1. orthorhombic CsAuZnTe2 (#67): LDA+U V/N 31.6 Å³ per atom
2. tetragonal SrAl2Se4 (#97): PET-OMat-S+D3(BJ) (machine-learned potential) V/N 26.0 Å³ per atom
3. Ti2AlN (P63/mmc), +2% uniaxial strain along [1-100]: r2SCAN meta-GGA unit-cell edge length c 13.54 Å, calculated density 4.293 g/cm^3, nearest-neighbor distance averaged over all atoms 2.263 Å, min. Ti–1NN distance 2.077 Å, maximum first-shell bond length around titanium 2.099 Å, average lateral strain -0.395 % [observed: unstrained Ti2AlN (Cr2AlC type, P63/mmc): c = 13.61 Å; unstrained Ti2AlN (hexagonal H phase, P63/mmc): density = 4.3 g/cm³ (calculated from lattice parameters)]
4. hexagonal Ba2CuZnSn2 (#187): LDA+SOC density of states within about 0.2 eV of the Fermi energy 0.559 states/eV per atom
5. cubic HfAuAl (#216): GGA-PBEsol (remark: without LO-TO splitting) maximum zone-center phonon frequency (no LO-TO splitting) 260 cm^-1
6. triclinic H2ScBr5 (#1): HSE06+D3(BJ) E_f -1.22 eV/atom
7. Na3Sr2CaAsSb2 (Amm2): GGA-PBEsol calculated bandgap 1.09 eV
8. InGa3N4 (Amm2), -1% biaxial strain in the (001) plane: MVS calculated bandgap 1.51 eV [observed: InGa3N4 (alloy, P63mc): band gap = 2.55 eV (film, 105 nm, 295 K, optical transmission)]
9. Si3C (Pmn21), -1.5% biaxial strain in the (100) plane: AM05 calculated bandgap 0.00 eV
10. trigonal V3S5Se (#156), keeping the Mo3S5Se lattice: r²SCAN+D3(BJ) lowest optical-branch frequency at the BZ center (negative for an imaginary mode) 23.08 cm^-1
11. tetragonal Sr2Au2SSeF2 (#99): r2SCAN meta-GGA electron effective mass 0.30 m_0
12. cubic Ru (#223): AM05 density of states within about 0.2 eV of the Fermi energy 1.360 states/eV per atom
13. MgCd4S2Se3 (R3m): PET-MAD-S 1.6+D3(BJ) (machine-learned potential) G_VRH 15.51 GPa, isotropic Young's modulus in the Voigt–Reuss–Hill (VRH) scheme 42.50 GPa, elastic stiffness c11 79.41 GPa, elastic stiffness c12 43.62 GPa, elastic stiffness c13 39.05 GPa, elastic stiffness c33 87.76 GPa
14. tetragonal CdZr2Al (#123): HSE12s calculated bandgap 0.00 eV
15. rhombohedral AuLaO2 (#166): r2SCAN meta-GGA lowest optical-branch frequency at the BZ center (negative for an imaginary mode) 82.34 cm^-1, mean electronic dielectric constant ε∞ 4.750, directionally averaged long-wavelength refractive index 2.180, refractive index difference ne − no -0.020
16. La3Tl2Ga (P-3m1): r2SCAN meta-GGA elastic stiffness c33 99.41 GPa, elastic stiffness c44 18.93 GPa, VRH Poisson's ratio 0.322, polycrystalline longitudinal elastic wave velocity vl 3.150 km s⁻¹, polycrystalline transverse sound velocity 1.615 km s⁻¹, Debye temperature from elastic constants 173.3 K
17. CsRb2Na3Sb2 (R-3m): GGA-PBEsol bulk modulus 11 GPa
18. monoclinic Co4CdInGe4 (#12): HISS calculated bandgap 0.00 eV
19. tetragonal TiNiPd2 (#123), at 3 GPa: r2SCAN meta-GGA density of states within about 0.2 eV of the Fermi energy 0.429 states/eV per atom, Fermi velocity averaged over the Fermi surface 2.326 10⁵ m/s
20. tetragonal BaMn2Sn2 (#139), strained +1.5% in shear between [100] and [001]: GGA-PBEsol magnetic moment per atom 0.00 Bohr magnetons per atom
21. MgCN2 (R-3m), +1% uniaxial strain along [0001]: HSE06 hybrid DFT a 3.261 Å, unit-cell edge length c 14.24 Å, calculated density 2.443 g/cm^3, nearest-neighbor distance averaged over all atoms 1.469 Å, min. C–1NN distance 1.223 Å, maximum first-shell bond length around carbon 1.223 Å [observed: unstrained MgCN2 (R-3m): a = 3.273, c = 14.128 Å (powder X-ray diffraction)]
22. tetragonal InAl4N5 (#119): MACE-MPA-0 (machine-learned potential) lowest optical-branch frequency at the BZ center (negative for an imaginary mode) 121.6 cm^-1
23. orthorhombic BeZn3S2Te2 (#38): PET-OMat-S+D3(BJ) (machine-learned potential) G_VRH 30.83 GPa, isotropic Young's modulus in the Voigt–Reuss–Hill (VRH) scheme 79.21 GPa, largest normal-mode wavenumber at the simulation cell's Brillouin-zone center 468.5 cm^-1, VRH Poisson's ratio 0.285, polycrystalline longitudinal elastic wave velocity vl 4.552 km s⁻¹, polycrystalline transverse sound velocity 2.498 km s⁻¹
24. rhombohedral Zn3In2O6 (#160): DFT-LDA (remark: doubtful: it includes the strain energy of another functional's geometry) E_f -1.73 eV/atom
25. TaWMoN3 (R3): HSE06 hybrid DFT density of states within about 0.2 eV of the Fermi energy 0.391 states/eV per atom
26. ZrAuAl (F-43m), +2% biaxial strain in the (001) plane, other dimensions held: GGA-PBEsol strain energy 13.83 meV atom⁻¹, mean in-plane stress σ∥ (positive = tensile) 5.229 GPa
27. orthorhombic Hf2ZrMoSi2 (#42): GGA-PBEsol polycrystalline longitudinal elastic wave velocity vl 5.626 km s⁻¹, polycrystalline transverse sound velocity 3.320 km s⁻¹, Debye temperature from elastic constants 424.6 K
28. tetragonal Mo2PtRh (#139): HSE06 hybrid DFT E_f -0.29 eV/atom
29. tetragonal Zr2N (#141): HSEsol lowest optical-branch frequency at the BZ center (negative for an imaginary mode) 168.6 cm^-1
30. cubic ZrPdCuSn (#216): r2SCAN meta-GGA V/N 17.2 Å³ per atom
31. hexagonal CaCdAsH (#186), +1% uniaxial deformation along [11-20]: r2SCAN meta-GGA a 4.352 Å, unit-cell edge length c 9.850 Å, calculated density 4.666 g/cm^3, nearest-neighbor distance averaged over all atoms 2.227 Å, min. H–1NN distance 1.848 Å, maximum first-shell bond length around hydrogen 1.848 Å
32. CuAl2-type Fe2B, at 16 GPa: r²SCAN+rVV10 density of states within about 0.2 eV of the Fermi energy 0.491 states/eV per atom, spin polarization near the Fermi level -38.18 %, highest spin magnetic moment among all atomic sites 2.327 Bohr magnetons [observed: Fe2B (tetragonal CuAl2-type, I4/mcm) at ambient pressure: ordered moment = 1.9 μB (for Fe)]